Computed values

Ge$_{2}$SSe (Pmn2$_{1}$, No. 31), -0.8% equibiaxial strain in (010)
functional: r2SCAN+rVV10
length of lattice vector a: 3.676 Å
unit cell dimension b: 10.77 Å
c-axis length: 4.449 Å
ρ: 4.832 g/cm^3
⟨d$_{NN}$⟩: 2.478 Å
min. S–1NN distance: 2.427 Å

SrCuZnGe2 (I-4m2)
functional: DFT (r2SCAN)
length of lattice vector a: 4.261 Å
c-axis length: 10.56 Å
ρ: 6.269 g/cm^3
⟨d$_{NN}$⟩: 2.678 Å

Pb$_{4}$SnSe$_{2}$Te$_{3}$ (R$\bar{3}$m, No. 166), +2.25% equibiaxial strain in (0001)
functional: hybrid DFT (HSE06)
length of lattice vector a: 4.585 Å
c-axis length: 53.70 Å
ρ: 7.582 g/cm^3
⟨d$_{NN}$⟩: 3.179 Å
min. Sn–1NN distance: 3.089 Å
d$_{max}$ from Sn to its first coordination shell: 3.089 Å

TaAs2 (C2/m)
functional: DFT (r2SCAN)
length of lattice vector a: 9.370 Å
unit cell dimension b: 3.420 Å
c-axis length: 7.802 Å
ρ: 10.13 g/cm^3
⟨d$_{NN}$⟩: 2.602 Å
conventional unit-cell parameter β: 119.8 deg
experiment: a = 9.329, b = 3.385, c = 7.753 Å (powder XRD, on the paper's own axes), density 10.34 g/cm³ (NbAs2 type, X-ray density, X-ray diffraction)